{"compound": "monoclinic LiY3SiSe6S", "space_group": "P2_1, monoclinic", "method": "r²SCAN+rVV10", "maximum thickness-extensional electromechanical coupling k_t² [%]": 22.5, "maximum longitudinal piezoelectric strain coefficient [pC/N]": 56.4, "largest e_33 over all crystal orientations [C/m²]": 1.98, "maximum effective transverse piezoelectric coefficient e31,f [C/m²]": 1.79, "maximum longitudinal piezoelectric voltage coefficient [mV m/N]": 181.2, "maximum energy harvesting figure of merit e31,f²/ε [GPa]": 13.7}
{"compound": "CsRbPdC2", "space_group": "Pmn21", "method": "r²SCAN+rVV10", "ρ_calc [g/cc]": 4.25}
{"compound": "orthorhombic Hf3Pd4Bi4", "space_group": "Amm2, orthorhombic", "method": "r²SCAN with spin-orbit coupling", "uniaxial spin fraction at the CB edge (r2SCAN) [%]": 55, "valley splitting Δ_v of the valence band edge at the r²SCAN level [meV]": 0.000}
{"compound": "LuZnGaO4", "space_group": "P2/m", "method": "r²SCAN", "m*_DOS,e [mₑ]": 0.33, "effective electron mass m_n* in the direction of lowest mass [mₑ]": 0.33, "effective electron mass m_n* in the direction of largest mass [mₑ]": 0.35, "vertical energy gap from the conduction band edge to the next band up [eV]": 2.58, "hole DOS mass [mₑ]": 4.32, "minimum eigenvalue of the hole effective-mass tensor [mₑ]": 1.41}
{"compound": "α-calcium pentafluoroaluminate", "method": "r²SCAN+rVV10", "static k value": 5.6}
{"compound": "monoclinic KAsS2", "space_group": "C2/c, monoclinic", "method": "rev-vdW-DF2", "average volume per atom [Å3/atom]": 27.7}
{"compound": "hexagonal Nb2PN", "space_group": "P6_3/mmc, hexagonal", "method": "r²SCAN", "ρ_calc [g/cc]": 7.11, "formation energy ΔE_cp relative to the most competing phases [meV/atom]": 234, "cohesive energy per atom [eV per atom]": 6.25, "DOS at the Fermi level [per eV per atom]": 0.52}
{"compound": "Li2MoF5", "space_group": "C2/m", "method": "r²SCAN+U", "max. atomic moment [μ_B]": 1.70, "saturation magnetic polarisation J_s [T]": 0.00, "magnetic energy difference ΔE = E_other − E_FM (lowest-energy other order) [meV per magnetic atom]": -54}
{"compound": "La2Al2I", "space_group": "P63/mmc", "lab value": "volume 29.14 Å³/atom (diffraction)", "method": "r²SCAN+rVV10", "average volume per atom [Å3/atom]": 29.4}
{"compound": "monoclinic MnGe3Te4", "space_group": "Pm, monoclinic", "method": "HSE", "calculated E_gap [eV]": 0.67}
{"compound": "tetragonal RbAg2HS2", "space_group": "I4mm, tetragonal", "method": "r²SCAN with independent particles and r²SCAN's gap", "high-frequency dielectric constant ε_∞ in the independent-particle approximation": 5.61, "polarization anisotropy of the absorption onset [eV]": 0.04}
{"compound": "tetragonal CeThPt2Sn2", "space_group": "P-4m2, tetragonal", "method": "r²SCAN", "calculated E_gap [eV]": 0.22}
{"compound": "orthorhombic Cs2NiSb2", "space_group": "Cmcm, orthorhombic", "method": "r²SCAN", "optical dielectric constant calculated with r2SCAN": 8.71}
{"compound": "rhombohedral NiRhH2", "space_group": "R-3m, rhombohedral", "method": "r²SCAN", "ρ_calc [g/cc]": 9.43, "formation energy ΔE_cp relative to the most competing phases [meV/atom]": 57, "cohesive energy per atom [eV per atom]": 3.65, "DOS at the Fermi level [per eV per atom]": 0.59}
{"compound": "KGeSiH", "space_group": "P-3m1", "method": "G0W0 with spin-orbit coupling", "calculated E_gap [eV]": 2.42}
{"compound": "hexagonal NaNbSe2", "space_group": "P6_3/mmc, hexagonal", "method": "PET-OMAD, Reuss's bound at 300 K (on a structure that the potential relaxed and DFT didn't)", "MLFF Reuss bound on the bulk modulus at T = 300 K [GPa]": 60}
{"compound": "orthorhombic CsAl2OF5", "space_group": "Imma, orthorhombic", "method": "HSE", "net spin moment [μB/atom]": 0.00}
{"compound": "BiSbCl4", "space_group": "P1", "method": "r²SCAN+rVV10", "calculated E_g^dir [eV]": 1.78}
{"compound": "cubic LiSbSe2", "space_group": "Fd-3m, cubic", "method": "r²SCAN", "electron band mass [mₑ]": 0.29}
{"compound": "rhombohedral AuScO2", "space_group": "R-3m, rhombohedral", "method": "HSE", "electronic dielectric constant": 5.88, "min ω_opt(Γ) [cm⁻¹]": 117, "wavenumber of the highest vibrational mode at the Brillouin zone center with TO–LO splitting [cm⁻¹]": 715}
{"compound": "monoclinic Bi2InS4Cl", "space_group": "C2/m, monoclinic", "method": "r²SCAN+rVV10", "lowest optical phonon frequency [cm⁻¹]": 38, "wavenumber of the highest vibrational mode at the Brillouin zone center with TO–LO splitting [cm⁻¹]": 300}
{"compound": "tetragonal LiCd2InTe4", "space_group": "I-42m, tetragonal", "method": "r²SCAN", "optical dielectric constant calculated with r2SCAN": 6.92}
{"compound": "tetragonal Ga5Si9As6", "space_group": "P-4m2, tetragonal", "method": "r²SCAN", "ΔE_f [eV per atom]": -0.18}
{"compound": "trigonal YScSe2", "space_group": "P-3m1, trigonal", "method": "r²SCAN", "solar absorptance of a flat surface [%]": 53, "localised surface plasmon Q factor (−ε_1/ε_2) for 633 nm light": 0.58, "reflectance at 633 nm [%]": 52, "daylight transmission through a film of thickness 10 nm [%]": 64}